vdW-DF-cx run on LiZrIrPb (space group F-43m) finished: atomic volume = 17.5 Å³/atom
optB86b-vdW run on CsIrTe2 (space group P-3m1) (remark: without LO-TO splitting) finished: ω_max(Γ) = 174 cm^-1
r2SCAN run on Ta2Ir (space group I4/mcm) finished: ρab (phonon-limited, 300 K) = 81.82 μΩ-cm, phonon contribution to the c-axis resistivity at room temperature = 76.92 μΩ-cm, λ = 0.730, electron MFP at room temperature = 1.898 nm
SevenNet-0 (machine-learned potential) run on Ba2Pt2Zn (space group R-3m), on the lattice of Ba2Rh2Zn (remark: doubtful: it relaxed to a cell whose proportions differ from the given one's by over 8%; without LO-TO splitting) finished: ω_max(Γ) = 192 cm^-1
LDA run on B2 AuMg (space group Pm-3m) finished: N(E) within ~0.4 eV of EF = 0.277 states/eV per atom
r2SCAN run on γ-germanium nitride, at 10 GPa finished: lattice constant a = 8.114 angstrom, density ρ = 6.811 g cm⁻³, mean nearest-neighbour (NN) spacing = 1.895 angstrom, shortest Ge–neighbor distance in the first coordination shell = 1.866 angstrom, longest Ge bond length in the first coordination shell = 1.967 angstrom, (V − V0)/V0 = -3.643 %; vs measured: Ge3N4 (Fd-3m) at ambient pressure: a = 8.213 Å (powder, X-ray diffraction); Ge3N4 (γ, spinel, Fd-3m) at ambient pressure: density = 6.57 g/cm³
PBEsol run on KCaBiI6 (space group P312), +1.6% biaxial strain in the (0001) plane, other dimensions held finished: lowest zone-centre optic mode frequency (negative when imaginary) = 15.94 cm^-1, mean high-frequency relative permittivity = 4.139, mean long-wavelength refractive index = 2.034, extraordinary minus ordinary refractive index = -0.140
HSE06 run on MgCdTe2 (space group I-42d) finished: calculated minimum direct energy gap = 2.374 eV
PET-OMat-S (machine-learned potential) run on Mg4Pt3AuGa2 (space group C2) finished: atomic volume = 18.2 Å³/atom
Stillinger-Weber (force field) run on Cd5ZnS2Te4 (space group P3m1) (remark: without LO-TO splitting) finished: ω_max(Γ) = 400 cm^-1
PBEsol run on Ni2PtMn (space group P4/mmm) finished: atomic volume = 12.1 Å³/atom
r2SCAN run on W3Co (space group Pm-3n) finished: net magnetization = 0.57 Bohr magnetons per atom